Hf$_{3}$Co$_{3}$Ge$_{2}$Si (P$\bar{6}$2m, hexagonal) by LDA (remark: doubtful: it includes the strain energy of another functional's geometry) → heat of formation -0.8 eV atom⁻¹
Co4PtGe (P-6m2) by MACE-MPA-0 (machine-learned potential) → volume per atom 12 Å³/atom
ilmenite-type MnSnO$_{3}$, shear strain of +2.25% between the [11$\bar{2}$0] and [0001] directions by PBEsol (remark: not the ground state) → highest spin magnetic moment among all atomic sites 4.435 Bohr magnetons, elastic strain energy 0.710 meV per atom, shearing stress 0.845 GPa
ZrTiO$_{4}$ (P4/mmm, tetragonal) by PBEsol (remark: doubtful) → harmonic average of the effective mass of holes over crystal directions 0.608 m_e
Sb$_{2}$Te$_{3}$, 2D form, ε$_{biax}$ = +0.5% in plane by HSE06 → electron affinity (EA) 4.4 eV
BaMnO$_{3}$ (P6$_{3}$mc, hexagonal), spin-restricted by r²SCAN (remark: doubtful: it includes the strain energy of another functional's geometry) → total energy relative to the ferromagnetically initialized calculation 1565 meV per Mn atom
LiGaGe (P6$_{3}$mc, hexagonal) by AM05 → volume per atom 17 Å³/atom [experiment: volume = 17.07 Å³/atom (diffraction)]
InGaSSe (R3m, rhombohedral), (0001) in-plane biaxial strain of +1.6% by PBE+D3(BJ) → lattice parameter a 3.881 angstrom, unit-cell parameter c 23.73 angstrom, density 4.757 g cm⁻³, avg. NN distance r$_{NN}$ 2.523 angstrom, shortest center-to-vertex distance in the S coordination polyhedron 2.537 angstrom, maximum distance from S to its first-shell neighbors 2.537 angstrom